{"compound": "Lu2CdSe4", "space_group": "Fd-3m", "method": "G0W0@r2SCAN", "least direct gap by G0W0 from r2SCAN [eV]": 2.02, "excess of the least direct gap over the band gap by G0W0 from r2SCAN [eV]": 0.00}
{"compound": "ordered Hf0.5Zr0.5OS", "space_group": "P2_1", "method": "G0W0@r2SCAN", "least direct gap by G0W0 from r2SCAN [eV]": 4.66, "excess of the least direct gap over the band gap by G0W0 from r2SCAN [eV]": 0.72}
{"compound": "alpha-YSF", "space_group": "P4/nmm", "method": "G0W0@r2SCAN", "least direct gap by G0W0 from r2SCAN [eV]": 2.95, "excess of the least direct gap over the band gap by G0W0 from r2SCAN [eV]": 0.00}
{"compound": "double perovskite Cs2KScCl6", "method": "G0W0@r2SCAN", "least direct gap by G0W0 from r2SCAN [eV]": 7.70, "excess of the least direct gap over the band gap by G0W0 from r2SCAN [eV]": 0.00}
{"compound": "matteuccite (NaHSO4·H2O)", "system": "start: r²SCAN", "method": "G0W0@r2SCAN", "least direct gap by G0W0 from r2SCAN [eV]": 9.69, "excess of the least direct gap over the band gap by G0W0 from r2SCAN [eV]": 0.00}
{"compound": "K2GeO2S", "space_group": "C2/m", "method": "G0W0@r2SCAN", "least direct gap by G0W0 from r2SCAN [eV]": 5.66, "excess of the least direct gap over the band gap by G0W0 from r2SCAN [eV]": 0.03}
{"compound": "ordered Ge0.5Si0.5HCl3", "space_group": "Pmc2_1", "method": "G0W0@r2SCAN", "least direct gap by G0W0 from r2SCAN [eV]": 8.50, "excess of the least direct gap over the band gap by G0W0 from r2SCAN [eV]": 0.12}
{"compound": "Cs2AgAlC6", "space_group": "Amm2", "method": "G0W0@r2SCAN", "least direct gap by G0W0 from r2SCAN [eV]": 5.29, "excess of the least direct gap over the band gap by G0W0 from r2SCAN [eV]": 0.37}
{"compound": "NaBH4S4", "space_group": "Pc", "system": "start: r²SCAN", "method": "G0W0@r2SCAN", "least direct gap by G0W0 from r2SCAN [eV]": 6.32, "excess of the least direct gap over the band gap by G0W0 from r2SCAN [eV]": 0.02}
{"compound": "Al2Si3O8F2", "space_group": "P1", "system": "start: r²SCAN", "method": "G0W0@r2SCAN", "least direct gap by G0W0 from r2SCAN [eV]": 9.58, "excess of the least direct gap over the band gap by G0W0 from r2SCAN [eV]": 0.00}
{"compound": "Lu4O5S", "space_group": "P-3m1", "method": "G0W0@r2SCAN", "least direct gap by G0W0 from r2SCAN [eV]": 4.98, "excess of the least direct gap over the band gap by G0W0 from r2SCAN [eV]": 0.00}
{"compound": "Li3VO4", "space_group": "Pmn21", "system": "start: r²SCAN", "method": "G0W0@r2SCAN", "least direct gap by G0W0 from r2SCAN [eV]": 7.05, "excess of the least direct gap over the band gap by G0W0 from r2SCAN [eV]": 0.07, "measured": "optical gap 3.87 eV (single crystal, UV-visible transmission edge)"}
{"compound": "WMoO6", "space_group": "P1", "method": "G0W0@r2SCAN", "least direct gap by G0W0 from r2SCAN [eV]": 3.75, "excess of the least direct gap over the band gap by G0W0 from r2SCAN [eV]": 0.04}
{"compound": "strontium metaborate", "space_group": "P2_1/c", "method": "G0W0@r2SCAN", "least direct gap by G0W0 from r2SCAN [eV]": 9.48, "excess of the least direct gap over the band gap by G0W0 from r2SCAN [eV]": 0.00}
{"compound": "lithium triborate", "space_group": "P1", "system": "start: r²SCAN", "method": "G0W0@r2SCAN", "least direct gap by G0W0 from r2SCAN [eV]": 10.37, "excess of the least direct gap over the band gap by G0W0 from r2SCAN [eV]": 0.16, "measured": "LiB3O5 (Pna21): optical gap 8.0 eV (single crystal, absorption edge at 155 nm)"}
{"compound": "Sb2Se2S", "space_group": "Pnma", "system": "start: r²SCAN", "method": "G0W0@r2SCAN", "least direct gap by G0W0 from r2SCAN [eV]": 1.69, "excess of the least direct gap over the band gap by G0W0 from r2SCAN [eV]": 0.08, "measured": "Sb2Se2S (alloy, Pnma): band gap 1.25 eV (nanostructure, optical absorption)"}
{"compound": "α-LiNbWO6", "method": "G0W0@r2SCAN", "least direct gap by G0W0 from r2SCAN [eV]": 4.09, "excess of the least direct gap over the band gap by G0W0 from r2SCAN [eV]": 0.04}
{"compound": "(H3O)MgF3·6H2O", "space_group": "P31c", "system": "start: r²SCAN", "method": "G0W0@r2SCAN", "least direct gap by G0W0 from r2SCAN [eV]": 9.95, "excess of the least direct gap over the band gap by G0W0 from r2SCAN [eV]": 0.00}
{"compound": "LaAsOSe2", "space_group": "P2_1/m", "method": "G0W0@r2SCAN", "least direct gap by G0W0 from r2SCAN [eV]": 0.67, "excess of the least direct gap over the band gap by G0W0 from r2SCAN [eV]": 0.02}
{"compound": "rhombohedral sodium niobium oxide", "space_group": "R3c", "method": "G0W0@r2SCAN", "least direct gap by G0W0 from r2SCAN [eV]": 4.63, "excess of the least direct gap over the band gap by G0W0 from r2SCAN [eV]": 0.00, "measured": "NaNbO3 (Pbcm): smallest direct gap 4.45 eV (295 K, spectroscopic ellipsometry)"}
{"compound": "SiBO3F", "space_group": "R3", "system": "start: r²SCAN", "method": "G0W0@r2SCAN", "least direct gap by G0W0 from r2SCAN [eV]": 11.15, "excess of the least direct gap over the band gap by G0W0 from r2SCAN [eV]": 0.04}
{"compound": "pure-silica chabazite (SiO2)", "space_group": "R-3m", "system": "start: r²SCAN", "method": "G0W0@r2SCAN", "least direct gap by G0W0 from r2SCAN [eV]": 10.11, "excess of the least direct gap over the band gap by G0W0 from r2SCAN [eV]": 0.00, "measured": "SiO2 (P42/mnm): optical gap 8.75 eV (single crystal, 290 K, optical absorption threshold)"}
{"compound": "zinc-blende cadmium sulphide", "system": "start: r²SCAN", "method": "G0W0@r2SCAN", "least direct gap by G0W0 from r2SCAN [eV]": 2.40, "excess of the least direct gap over the band gap by G0W0 from r2SCAN [eV]": 0.00, "measured": "band gap 2.4 eV (zincblende, 300 K, direct)"}
{"compound": "NaSr2BrO6", "space_group": "C2/m", "method": "G0W0@r2SCAN", "least direct gap by G0W0 from r2SCAN [eV]": 4.02, "excess of the least direct gap over the band gap by G0W0 from r2SCAN [eV]": 0.00}
{"compound": "vacancy-ordered double perovskite cesium hafnium bromide", "method": "G0W0@r2SCAN", "least direct gap by G0W0 from r2SCAN [eV]": 5.80, "excess of the least direct gap over the band gap by G0W0 from r2SCAN [eV]": 0.02}
{"compound": "Ca3In2As4", "space_group": "Pnnm", "system": "start: r²SCAN", "method": "G0W0@r2SCAN", "least direct gap by G0W0 from r2SCAN [eV]": 1.07, "excess of the least direct gap over the band gap by G0W0 from r2SCAN [eV]": 0.00}
{"compound": "Th3Pt3Bi4", "space_group": "I-43d", "system": "start: r²SCAN", "method": "G0W0@r2SCAN", "least direct gap by G0W0 from r2SCAN [eV]": 1.05, "excess of the least direct gap over the band gap by G0W0 from r2SCAN [eV]": 0.03}
{"compound": "KBaSb", "space_group": "P6_3/mmc", "system": "start: r²SCAN", "method": "G0W0@r2SCAN", "least direct gap by G0W0 from r2SCAN [eV]": 1.36, "excess of the least direct gap over the band gap by G0W0 from r2SCAN [eV]": 0.19}
{"compound": "Sr3MoO6", "space_group": "P2_1/c", "system": "start: r²SCAN", "method": "G0W0@r2SCAN", "least direct gap by G0W0 from r2SCAN [eV]": 4.30, "excess of the least direct gap over the band gap by G0W0 from r2SCAN [eV]": 0.17}
{"compound": "alpha-hafnium nitride iodide", "system": "start: r²SCAN", "method": "G0W0@r2SCAN", "least direct gap by G0W0 from r2SCAN [eV]": 3.27, "excess of the least direct gap over the band gap by G0W0 from r2SCAN [eV]": 0.00}
{"compound": "TlLuF6", "space_group": "P-6", "system": "start: r²SCAN", "method": "G0W0@r2SCAN", "least direct gap by G0W0 from r2SCAN [eV]": 6.62, "excess of the least direct gap over the band gap by G0W0 from r2SCAN [eV]": 0.05}
{"compound": "otavite (cadmium carbonate)", "space_group": "R-3c", "method": "G0W0@r2SCAN", "least direct gap by G0W0 from r2SCAN [eV]": 6.56, "excess of the least direct gap over the band gap by G0W0 from r2SCAN [eV]": 0.91}